We ran GGA-PBE on CoCu<sub>3</sub>(111) surface (Pm-3m) (t<sub>film</sub> = 6.1 Å) and found that its D(E) averaged from about 0.2 eV below to about 0.2 eV above E<sub>F</sub> is 1.041 states/eV per atom, its spin polarization near E<sub>F</sub> is -71.56 % and its maximum spin magnetic moment on a single atom is 1.417 μ_B.
When the (100) facet of byströmite (MgSb<sub>2</sub>O<sub>6</sub>) (t<sub>film</sub> = 4.7 Å) is calculated with r²SCAN, the nearest-neighbor distance averaged over all atoms is 1.930 Å, the slab thickness between the outermost nuclei is 4.466 Å and the separation of the closest pair of atoms is 1.866 Å.
We ran PBE+D3(BJ) on a sheet of NbS2 (P63mc) (4 layers) and found that its cleavage energy is 0.6 J m-2.
When a film, in (110) orientation, of LaCd (about 11 Å thick, with mercury in place of the outermost cadmium) is calculated with DFT-LDA, the D(E) averaged from about 0.2 eV below to about 0.2 eV above E<sub>F</sub> is 1.143 states/eV per atom.
We ran HSE on Cs<sub>2</sub>PbO<sub>3</sub> (Cmcm) and found that its calculated maximum bandgap in the neighbourhood of the Fermi energy is 2.932 eV and its calculated energy separation between the highest filled and lowest empty states is 2.932 eV.
We ran GGA-PBEsol on Va<sub>Lu</sub> (q = 0) in CsCl-type MgLu (supercell of 32 atoms) and found that its D(E) averaged from about 0.4 eV below to about 0.4 eV above E<sub>F</sub> is 0.971 states/eV per atom.
When Cs<sub>2</sub>LiIrC<sub>6</sub>N<sub>6</sub> (Fm-3m) is calculated with HSE, the calculated maximum bandgap in the neighbourhood of the Fermi energy is 6.715 eV and the calculated energy separation between the highest filled and lowest empty states is 6.715 eV.
When AlN(001) surface (Fm-3m) (t<sub>film</sub> = 8.1 Å) is calculated with PBE0@PBE, the calculated direct band gap is 5.116 eV. In the lab, AlN (F-43m) shows a smallest direct gap of 5.93 eV (film, spectroscopic ellipsometry).
We ran DFT-LDA on Te<sub>I</sub> in vacancy-ordered double perovskite Cs<sub>2</sub>PtI<sub>6</sub> (x_Te = 16.7%) (remark: doubtful) and found that its cell spin magnetic moment is 0.164 μ_B and its maximum spin magnetic moment on a single atom is 0.050 μ_B.
When O<sub>i</sub> (q = 0) in Bi<sub>2</sub>O<sub>2</sub>Se (I4/mmm) (supercell of 25 atoms) is calculated with HSE06@PBE, the calculated maximum bandgap in the neighbourhood of the Fermi energy is 1.130 eV and the calculated energy separation between the highest filled and lowest empty states is 1.130 eV.
We ran GGA-PBE on L10 FeNi (P4/mmm) and found that its average volume per atom is 11 Å^3/atom. When it is measured, the volume is 11.49 Å³/atom (diffraction).
When the (110) surface of BN (F-43m) (3.8 Å film) is calculated with HSE06@PBE, the calculated band gap is 1.9 eV. Experimentally, bulk BN (zincblende, F-43m) has a band gap of 6.4 eV (300 K, indirect).